First-principles data

- NiIrCo in P3m1, [0001], [11-20] shear strain component = +4.5%: PBEsol (remark: doubtful) calculated energy band gap 0.00 eV
- PbSnO3 in Amm2: GW (G0W0@PBE) calculated energy band gap 2.08 eV; vs expt.: PbSnO3 (Fd-3m): band gap 2.8 eV (powder, UV-vis diffuse reflectance)
- Zr3GeO8 in P2/m, using the Sn3GeO8 cell parameters: PBE calculated energy band gap 2.41 eV
- Ge2SiN4 in I-42d, ε_[100] = -1.5%, uniaxial: PBEsol calculated energy band gap 2.42 eV
- GeSi5N8 in Pm, +1.5% biaxial strain in (001), no Poisson relaxation: HSE06@PBE calculated energy band gap 5.11 eV
- NaNbSe2 in P63/mmc, (0001) biaxial strain, ε = -2.4%: r2SCAN calculated energy band gap 0.68 eV
- SrCaTa2O6 in Amm2: rev-vdW-DF2 calculated energy band gap 0.00 eV
- La2YLuO6 in Pm, ε_[001] = -3%, uniaxial: WC calculated energy band gap 3.95 eV
- KBiRu2O6 in P4/mmm: revPBE calculated energy band gap 0.00 eV
- BiSbSe2Te, two-dimensional structure, under an in-plane biaxial strain of +0.75%: LDA calculated energy band gap 0.77 eV
- β-Ti3Au, (001) biaxial strain, ε = +1.6%: WC calculated energy band gap 0.00 eV; vs expt.: unstrained Ti3Au (A15, Pm-3n): band gap 0 eV (a metal, no gap)
- CrVO4-type PVO4, ferromagnetic order: HSE06 calculated energy band gap 2.88 eV
- Ba3ZrTi2O9 in Pmm2, ε_[001] = +2%, uniaxial: HSE06 calculated energy band gap 3.68 eV
- TlGa3AlN5 in R3m: WC calculated energy band gap 0.00 eV
- TiGe in P63/mmc: WC calculated energy band gap 0.00 eV
- BaSr2TiMoO8 in R3m: PBE calculated energy band gap 2.88 eV